LTT La2NiO4: theory against experiment

Volume
- calculated, r2SCAN: 13.55 Å³/atom
- calculated, HSE06: 13.59 Å³/atom
- calculated, r2SCAN+U: 13.67 Å³/atom
- lab: 13.51 Å³/atom (diffraction)